Within PET-OMAD-S (machine-learned potential), norsethite BaMgC2O6 in R-3c, rhombohedral (8 GPa) is found to have a mean atomic volume of 11.0 Å^3/atom. When BaMgC2O6 (R32) at ambient pressure is measured, the volume is 12.21 Å³/atom (diffraction).

tin sulfide (SnS2) in I-42d, tetragonal was studied in GGA-PBE, where its calculated smallest direct gap equals 1.896 eV. As measured, SnS2 (P-3m1) has a smallest direct gap of 2.88 eV (optical measurement).